DFT results

crystal & space group & system & lab value & functional & remark & result \\
\hline
alpha-Y & - & - & - & BLYP & - & near-Fermi-level density of states (DOS, window half-width ≈ 0.2 eV) 2.058 states/eV per atom; avg. Fermi velocity vF 2.469 10⁵ m/s \\
Ru3Ir & P-3m1, No. 164 & - & - & PBEsol & - & near-Fermi-level density of states (DOS, window half-width ≈ 0.2 eV) 0.806 states/eV per atom \\
rutile TiO2 & P42/mnm & - & volume = 10.40 Å³/atom (diffraction) & WC & - & atomic volume 10.4 Å³/atom \\
cubic PbTiO3 & Pm-3m, No. 221 & - & - & GW (G₀W₀@LDA) & - & theoretical minimum direct band gap 2.821 eV \\
t-ZrO2 & - & +3.6% equibiaxial strain in (001) & unstrained ZrO2 (P42/nmc): volume = 11.13 Å³/atom (diffraction) & PBE & - & atomic volume 12.2 Å³/atom \\
ordered Hf0.75Zr0.25N & Pm-3m, No. 221 & - & - & PBE & - & incompressibility 265 GPa \\
GaInO3 & R32, No. 155 & -1.5% uniaxial strain parallel to [0001] & - & r2SCAN & doubtful & directional harmonic mean hole mass ⟨1/mh*⟩⁻¹ 2.671 m_0 \\
W2Mo5N7 & P-6m2 & -2.25% biaxial strain in the (0001) plane, other dimensions held & - & PBE & - & average distance from each atom to its closest neighbor 2.154 Å; smallest first-neighbour distance of molybdenum 2.154 Å; d_max from Mo to its first coordination shell 2.201 Å \\
ordered W0.5Mo0.5SSe & P3m1, No. 156 & +2% uniaxial strain parallel to [11-20] & - & LDA & - & directional harmonic mean hole mass ⟨1/mh*⟩⁻¹ 0.719 m_0; total energy per atom referenced to zero strain 4.590 meV/atom; uniaxial stress σ (positive in tension) 3.918 GPa \\
Nb2CuAl & Pmmm, No. 47 & - & - & PET-MAD-S 1.6 (machine-learned potential) & - & wavenumber of the lowest-lying optical phonon at the Brillouin zone centre (negative if imaginary) 70.22 cm^-1 \\
LaYAl2O6 & R32, No. 155 & -3% equibiaxial strain in (10-10) & - & MACE-MPA-0 (machine-learned potential) & - & direction-averaged in-plane stress σip (positive for tension) -13.09 GPa \\
NbMoSe4 & P-6m2, No. 187 & (0001) biaxial strain, ε∥ = -3.6%, ε⊥ = 0 & - & rev-vdW-DF2 & - & near-Fermi-level density of states (DOS, window half-width ≈ 0.2 eV) 0.537 states/eV per atom; total energy per atom referenced to zero strain 37.98 meV/atom; direction-averaged in-plane stress σip (positive for tension) -8.373 GPa \\